DFT results

KCo2Te2 (space group Cmcm), (110) surface plane by DFT-r2SCAN => surface energy 0.3 J/m2
InVO4 (space group Pnc2), (001) surface by DFT-r2SCAN (remark: may be polar) => surface energy 0.8 J/m2
LaAl3C3 (space group P63/mmc) by DFT-HSE06 => calculated band gap 0.0 eV
MnP-type nickel monosilicide by DFT-r2SCAN => shear modulus 92 GPa, Young's modulus 236 GPa [observed: NiSi (Pnma): Young's modulus = 132 GPa (average in polycrystalline thin film)]
NiSe4 (space group P21) by r2SCAN+rVV10 => volume 22 Å³/atom
GeSiN2S (space group C2) by r2SCAN+rVV10 => volume 15 Å³/atom
Al2(CN2)3 (space group R-3c) by DFT-r2SCAN => formation energy -0.5 eV/atom
sulphur (S) (space group R-3) by r2SCAN+D4 => volume 24 Å³/atom [observed: volume = 24.10 Å³/atom (diffraction)]